Formula  Symmetry  System  Functional  Volume per atom [Å³ per atom]  observed
Li₂Ni₃Ge  R3̄m  -  r2SCAN  12.6  -
Sr₃Pb₂Mn₅O₁₅  R3̄  -  r2SCAN+U  13.8  -
FeNiSi₂  P2₁  -  r2SCAN  10.8  -
CsK(ClO₄)₂  I4̄m2  -  HSE06  17.9  -
Ba2CdP2  Ibam  -  PBE  31.0  -
GdWB4  Cmmm  -  PBE  10.8  -
SbPO3F4  P3m1  -  r2SCAN+D4  13.4  -
LaInTe₂  Amm2  -  HSE06  31.2  -
HoAu₃  P6₃/mmc  -  PBE  20.1  HoAu3 (Pmmn): volume = 19.13 Å³/atom (diffraction)
tantalum dioxide chloride  P4/mmm  -  r2SCAN+rVV10  19.9  -
CrZrF₆  P1̄  -  r2SCAN+U  15.9  -
LuCrVO7  R3  -  r2SCAN+U  19.6  -
Bi₂O₂(TeO₃)  P2₁  -  r2SCAN+D3  15.7  Bi2O2(TeO3) (Aem2): volume = 16.48 Å³/atom (diffraction)
Ca2As  I4/mmm  -  r2SCAN  27.3  -
K₂BaOsO₆  Pc  -  PBE  16.9  -
antiperovskite Mn₃AgN  -  -  r2SCAN  13.0  volume = 12.99 Å³/atom (diffraction)
Li₃MoAl₂  P4/nmm  treated as non-magnetic  r2SCAN  17.7  -
Gd₃NiSi₂  Pnma  -  r2SCAN  22.4  volume = 22.32 Å³/atom (diffraction)
Mn₂O₂(SeO₃)  P2₁/m  -  r2SCAN+U+rVV10  11.9  -
YOsB2  Pnma  -  r2SCAN  12.4  -
Ag₂PdBr₆  C2/m  -  r2SCAN+rVV10  26.0  -
WNiIr2  Pmma  -  r2SCAN  13.6  -
Ti₃RhPt₂Ge₃  Imm2  -  r2SCAN  17.4  -
KMn2O3  Cmc21  -  r2SCAN+U  15.2  -